Task: estimate the DFT-r2SCAN result for tetragonal B1 In2 La1 Ru2 in P4/mmm.
Answer: density of states within about 0.2 eV of the Fermi level 0.333 states/eV per atom

Task: estimate the SOGGA11 result for orthorhombic yttrium monocarbide in Cmcm.
Answer: volume 16.5 Å³ per atom

Task: estimate the DFT-HSE06 result for tetragonal Ge2 O7 Sr3 in I4/mmm.
Answer: computed smallest direct gap 3.996 eV

Q: What does DFT-HSE06 give for rhombohedral La2 O6 Sn1 Sr1 in R3 ((0001) biaxial strain, ε = +1%)?
A: The volume is 15.9 Å³ per atom.

Task: estimate the DFT-r2SCAN result for rhombohedral Al2 As1 Ga3 P4 in R3m.
Answer: mean electron effective mass 0.36 electron masses

Q: What does HSEsol+SOC give for monoclinic N2 Zn1 in C2/m (lattice fixed to that of HgN2)?
A: The computed band gap is 0.62 eV.

Q: What does r²SCAN+SOC give for Sn6H18F2N2Pd in C2/m (at 6 GPa)?
A: The computed smallest direct gap is 1.906 eV.

Q: What does DFT-PBEsol give for rhombohedral As3 K1 Mg4 in R-3m (lattice fixed to that of KMg4Sb3) (remark: doubtful: the gap is so narrow that the bands may be inverted)?
A: The mean electron effective mass is 0.07 electron masses.

Q: What does AM05 give for tetragonal Sb2 Ta1 Ti5 in P-4m2 (uniaxial strain ∥ [001]: -1%) (remark: doubtful: the average over energy may be far from the value at the Fermi level itself, and can even change the other way)?
A: The density of states within about 0.2 eV of the Fermi level is 1.565 states/eV per atom.

Q: What does TASK give for orthorhombic Ag1 Cu1 Ga3 Ni3 in Pmm2 (8 GPa)?
A: The density of states within about 0.2 eV of the Fermi level is 0.421 states/eV per atom.

Q: What does HSE06+BSE give for tetragonal Cl1 F4 N1 O1 in I4cm?
A: The binding energy of the lowest direct exciton is 1.347 eV and the energy of the lowest bright exciton is 2.298 eV.

Q: What does DFT-r2SCAN give for orthorhombic Pd1 Te5 in Cmmm?
A: The formation energy is -0.13 eV per atom.

Q: What does GW (G0W0 from r²SCAN) give for rhombohedral Mg1 Se1 Te3 Zn3 in R3m (lattice fixed to that of MgCd3SeTe3)?
A: The computed smallest direct gap is 1.950 eV.

Task: estimate the DFT-PBEsol result for Cs2Ba2AsSb in P4mm (remark: doubtful).
Answer: volume 46.8 Å³ per atom

Task: estimate the DFT-HSE06 result for Sc2FeZn4Ge2 in I4/mmm (spins alternating (110) planes).
Answer: computed band gap 0.00 eV

Q: What does MACE-MPA-0 (machine-learned potential) give for tetragonal Co1 Cu3 Sc4 in P4/mmm?
A: The elastic constant C44 is 42.79 GPa, the Poisson's ratio (Hill average) is 0.287, the longitudinal speed of sound in a polycrystal is 5.199 km/s, the transverse speed of sound in a polycrystal is 2.840 km/s and the elastic Debye temperature is 368.4 K.

Task: estimate the vdW-DF-cx result for trigonal La1 Mo1 O6 Sb1 in P312.
Answer: mean electron effective mass 1.31 electron masses

Q: What does DFT-r2SCAN give for orthorhombic Hf2 N3 W2 in Imm2 ((010) biaxial strain, ε = -3%)?
A: The density of states within about 0.2 eV of the Fermi level is 0.428 states/eV per atom, the energy relative to the unstrained cell is 51.26 meV/atom and the mean in-plane stress, positive in tension is -24.60 GPa.

Task: estimate the DFT-HSE06 result for monoclinic Cd1 O7 Si2 Zr1 in C2 (uniaxial strain ∥ [100]: -3%).
Answer: computed band gap 5.58 eV

Q: What does DFT-HSE06 give for SrRh2Si2 in I4/mmm?
A: The volume is 17.8 Å³ per atom.

Q: What does MACE-MPA-0 (machine-learned potential) give for orthorhombic Al4 Cu2 Ir1 in Cmmm?
A: The formation energy is -0.47 eV per atom.

Task: estimate the r²SCAN+rVV10 result for orthorhombic Al2 Cu1 Ni2 Pt1 in Amm2.
Answer: density of states within about 0.2 eV of the Fermi level 0.407 states/eV per atom

Task: estimate the DFT-r2SCAN result for TaNbVWTe8 in Cm.
Answer: net magnetic moment 0.14 μB per atom

Q: What does PBEsol+SOC give for TaFeIrNi in Pmmm?
A: The density of states within about 0.2 eV of the Fermi level is 0.606 states/eV per atom, the largest spin moment on one atom is 1.672 μB and the largest orbital moment on one atom, in size is 0.044 μB.

Q: What does rVV10 give for Mg2Cu in Fm-3m?
A: The volume is 20.6 Å³ per atom.
Measurements on Mg2Cu (Fddd) find a volume of 18.22 Å³/atom (diffraction).

Q: What does SevenNet-0 (machine-learned potential) give for orthorhombic Ge3 N4 Nb3 O6 in Amm2?
A: The volume is 12.2 Å³ per atom.

Q: What does DFT-HSE06 give for cubic triiron aluminide in Fm-3m (remark: doubtful: the cells may be in different spin or electronic states, so their differences needn't come from the stated change)?
A: The density of states within about 0.2 eV of the Fermi level is 0.531 states/eV per atom, the spin polarisation near the Fermi level is -57.19 % and the largest spin moment on one atom is 3.114 μB.
As measured, it has an ordered moment of 1.46 μB (D03, for Fe, 298 K, A site, neutron diffraction).

Task: estimate the GAM result for Mo7Co6 in R-3m.
Answer: density of states within about 0.4 eV of the Fermi level 1.168 states/eV per atom

Q: What does optPBE-vdW give for orthorhombic Al1 In1 P1 Sb1 in P2221?
A: The bulk modulus is 52 GPa.

Task: estimate the DFT-PBEsol result for In2TiF6 in P-3m1 (+1.6% uniaxial strain along [1-100]).
Answer: volume 15.8 Å³ per atom

Q: What does DFT-PBEsol give for NpAlGa in P6/mmm?
A: The volume is 18.0 Å³ per atom.

Task: estimate the PET-MAD-S 1.6 (machine-learned potential) result for orthorhombic Mo1 Se4 Ti1 in Cmmm.
Answer: volume 22.3 Å³ per atom